Calculated properties

DFT (PBEsol) gives Ti2Nb2C3 in I4/mmm an elastic constant C33 of 413.2 GPa, an elastic constant C44 of 118.2 GPa, a Poisson's ratio (Hill average) of 0.261, a longitudinal speed of sound in a polycrystal of 8.223 km/s, a transverse speed of sound in a polycrystal of 4.674 km/s and an elastic Debye temperature of 676.7 K.
r2SCAN meta-GGA predicts that CaSr<sub>2</sub>Br<sub>6</sub> in R-3m (remark: doubtful: it includes the strain energy of another functional's geometry) has a formation energy of -2.5 eV/atom.
HISS predicts that ZrNbMoN<sub>3</sub> in P6<sub>3</sub>22 has a volume of 11 Å³/atom.
DFT (PBEsol) gives CdBeSSe in P3m1 (remark: without LO-TO splitting) a highest zone-center phonon of 604 cm-1.
HSEsol predicts that wurtzite ZnO in P63mc (+2.25% shear strain between [0001] and [1-100]) has a calculated smallest direct gap of 2.359 eV. Experimentally, unstrained ZnO (wurtzite, P63mc) has a band gap of 3.37 eV (bulk).
HISS gives Mn<sub>6</sub>InGaC<sub>2</sub> in Fm-3m (+2% [001] uniaxial strain) a volume of 15 Å³/atom.
r2SCAN+D3(BJ) predicts that ZnBiI in Cmcm (+1.6% uniaxial strain along [001]) has a lattice constant a of 4.787 Å, a lattice constant b of 20.61 Å, a lattice constant c of 4.362 Å, a density of 6.191 g/cm³, a mean distance to the nearest neighbour of 2.689 Å and a shortest distance from Zn to its first shell of neighbours of 2.687 Å.
r2SCAN meta-GGA gives MgNiP in P-6m2 a density of states within about 0.2 eV of the Fermi level of 0.381 states/eV per atom and a mean Fermi velocity of 7.271 10⁵ m/s.
r2SCAN+rVV10 predicts that Sc2SnSb in R-3m has a formation energy of -0.8 eV/atom.
PET-OMAD-S (machine-learned potential) predicts that Cd<sub>2</sub>ZnSeTe<sub>2</sub> in P3m1 (remark: without LO-TO splitting) has a highest zone-center phonon of 210 cm-1.
r2SCAN+D3(BJ) gives Hf<sub>4</sub>VS<sub>6</sub>Se<sub>4</sub> in P3m1 a volume of 23 Å³/atom.
DFT (PBEsol) gives monoclinic ZrFePt2 in C2/m a magnetic moment of 0.5 μB/atom.
r2SCAN meta-GGA gives Sc<sub>3</sub>GaAlN<sub>5</sub> in R3m (remark: without LO-TO splitting) a highest zone-center phonon of 780 cm-1.
DFT (PBEsol) predicts that Co<sub>3</sub>Cu in I4/mmm has a density of states within about 0.2 eV of the Fermi level of 1.280 states/eV per atom, a mean Fermi velocity of 2.450 10⁵ m/s, a spin polarisation near the Fermi level of -74.98 % and a largest spin moment on one atom of 1.704 μB.
PET-OMat-S (machine-learned potential) gives Pb<sub>3</sub>Ge<sub>5</sub> in Amm2 ((010) in-plane biaxial strain of +0.75%) (remark: doubtful: it relaxed to a cell whose proportions differ from the given one's by over 8%) a volume of 31 Å³/atom.
HSE06 hybrid DFT predicts that Cu<sub>2</sub>CdPbS<sub>2</sub>Se<sub>2</sub> in C2 (strained +2.4% in shear between [010] and [100]) has an energy relative to the unstrained cell of 1.379 meV/atom and a shear stress of 0.770 GPa.
r2SCAN meta-GGA predicts that Ba<sub>2</sub>CdTeO<sub>6</sub> in R-3 (+3.6% (0001) biaxial strain, out-of-plane dimension fixed) (remark: without LO-TO splitting) has a highest zone-center phonon of 657 cm-1. In experiments on unstrained Ba2CdTeO6 (Fm-3m), the highest zone-centre phonon is 745 cm⁻¹ (powder, Raman).
HISS gives TeO<sub>2</sub> in C2 ((100) in-plane biaxial strain of +1.5%) a calculated band gap of 4.9 eV. Experiment gives unstrained TeO2 (amorphous) an optical gap of 3.79 eV (UV optical absorption).
SevenNet-l3i5 (machine-learned potential) gives InAuCu<sub>2</sub>Sn<sub>8</sub> in I4/mmm a bulk modulus of 54 GPa.
MACE-MPA-0 (machine-learned potential) gives CuAl2-type FeGe<sub>2</sub> (under 9 GPa pressure) (remark: without LO-TO splitting) a highest zone-center phonon of 306 cm-1.
r2SCAN meta-GGA gives Rb<sub>3</sub>NbSe<sub>4</sub> in I-43m an electron effective mass of 0.99 m_e.
AM05 gives BaCdB<sub>2</sub>O<sub>5</sub> in C2 a calculated smallest direct gap of 3.329 eV.
HSE12s gives delafossite PdCoO<sub>2</sub> a volume of 10 Å³/atom.
DFT (PBEsol) gives TaNb<sub>2</sub>SiC<sub>4</sub> in P3m1 a calculated band gap of 0.0 eV.